HISS predicts that orthorhombic Zr2CaTeO8 in Cmmm (remark: without LO-TO splitting) has a maximum zone-center phonon frequency (no LO-TO splitting) of 850 cm⁻¹.
r2SCAN+D3(BJ) gives 2H-AlAgO2 (-0.75% biaxial strain in the (11-20) plane) (remark: without LO-TO splitting) a maximum zone-center phonon frequency (no LO-TO splitting) of 827 cm⁻¹. When unstrained AlAgO2 (3-layer polytype, R-3m) is measured, the highest zone-centre phonon is 711 cm⁻¹ (powder, Raman).
LDA predicts that K2AlGaTe4 in I-42m (remark: without LO-TO splitting) has a maximum zone-center phonon frequency (no LO-TO splitting) of 314 cm⁻¹.
PBEsol+U+D3(BJ)-ATM predicts that trigonal Zn2BeTe3 in P3m1 (at 1 GPa) (remark: without LO-TO splitting) has a maximum zone-center phonon frequency (no LO-TO splitting) of 491 cm⁻¹.
CHGNet 0.3.0 (machine-learned potential) predicts that Y2In2GaN5 in R-3m (-2.25% biaxial strain in the (10-10) plane, other dimensions held) (remark: without LO-TO splitting) has a maximum zone-center phonon frequency (no LO-TO splitting) of 563 cm⁻¹.
LDA gives gray antimony (Sb) (remark: without LO-TO splitting) a maximum zone-center phonon frequency (no LO-TO splitting) of 149 cm⁻¹. Measurements on Sb (R-3m) find a highest zone-centre phonon of 150.8 cm⁻¹ (single crystal, 290 K, femtosecond pump-probe reflectivity).
r2SCAN gives tetragonal MgB2GeN4 in I-42m (+1.2% uniaxial strain along [100]) (remark: without LO-TO splitting) a maximum zone-center phonon frequency (no LO-TO splitting) of 934 cm⁻¹.
PBEsol gives monoclinic Hg2CdMg3Se6 in C2/m (remark: without LO-TO splitting) a maximum zone-center phonon frequency (no LO-TO splitting) of 283 cm⁻¹.
HSE06 gives Ta3Rh5 in Cmmm (+0.8% biaxial strain in the (001) plane) (remark: without LO-TO splitting) a maximum zone-center phonon frequency (no LO-TO splitting) of 215 cm⁻¹.
MACE-MPA-0 (machine-learned potential) predicts that rhombohedral CrBaF6 in R-3m (-1% biaxial strain in the (0001) plane) (remark: without LO-TO splitting) has a maximum zone-center phonon frequency (no LO-TO splitting) of 554 cm⁻¹.
r2SCAN+rVV10 predicts that rhombohedral Ge2GaSbSe5 in R3m (remark: without LO-TO splitting) has a maximum zone-center phonon frequency (no LO-TO splitting) of 241 cm⁻¹.
PET-OMat-S (machine-learned potential) gives orthorhombic BiAgRb2 in Cmcm (remark: without LO-TO splitting) a maximum zone-center phonon frequency (no LO-TO splitting) of 153 cm⁻¹.
PET-OMAD-S (machine-learned potential) predicts that tetragonal HgZnBe2S4 in P-42m (+0.5% biaxial strain in the (001) plane) (remark: without LO-TO splitting) has a maximum zone-center phonon frequency (no LO-TO splitting) of 538 cm⁻¹.
PBEsol gives cubic Ir4YCa in F-43m (+3% biaxial strain in the (001) plane, other dimensions held) (remark: without LO-TO splitting) a maximum zone-center phonon frequency (no LO-TO splitting) of 213 cm⁻¹.
HSE06+D3 predicts that C2N2 in Pbca (at 2 GPa) (remark: without LO-TO splitting) has a maximum zone-center phonon frequency (no LO-TO splitting) of 2506 cm⁻¹. Experiment gives C2N2 (Pbca) at ambient pressure a highest zone-centre phonon of 2340 cm⁻¹ (20 K, Raman spectroscopy).
LDA predicts that orthorhombic SnKH in Ama2 (-1% biaxial strain in the (001) plane) (remark: without LO-TO splitting) has a maximum zone-center phonon frequency (no LO-TO splitting) of 1487 cm⁻¹.
r2SCAN gives tetragonal BaNaSF in P4/nmm (remark: without LO-TO splitting) a maximum zone-center phonon frequency (no LO-TO splitting) of 322 cm⁻¹.
HSE06 predicts that cubic InSr3O in Pm-3m (remark: without LO-TO splitting) has a maximum zone-center phonon frequency (no LO-TO splitting) of 220 cm⁻¹.
r2SCAN predicts that orthorhombic Hf4N in Cmmm (on the lattice of Ti4N) (remark: without LO-TO splitting) has a maximum zone-center phonon frequency (no LO-TO splitting) of 713 cm⁻¹.
r2SCAN+D3(BJ)-ATM gives monoclinic Au2KCs3P2 in Pm (remark: without LO-TO splitting) a maximum zone-center phonon frequency (no LO-TO splitting) of 306 cm⁻¹.
r2SCAN predicts that cubic AlCoMn2 in F-43m (+0.5% uniaxial strain along [001]) (remark: without LO-TO splitting) has a maximum zone-center phonon frequency (no LO-TO splitting) of 338 cm⁻¹.
r2SCAN gives B2 RhTi in Pm-3m (remark: without LO-TO splitting) a maximum zone-center phonon frequency (no LO-TO splitting) of 188 cm⁻¹.
rVV10 gives monoclinic NbHfZr2Se8 in C2/m (+1% biaxial strain in the (100) plane) (remark: without LO-TO splitting) a maximum zone-center phonon frequency (no LO-TO splitting) of 242 cm⁻¹.
r2SCAN gives cubic Co2Si in Fm-3m (-2% biaxial strain in the (001) plane) (remark: without LO-TO splitting) a maximum zone-center phonon frequency (no LO-TO splitting) of 449 cm⁻¹.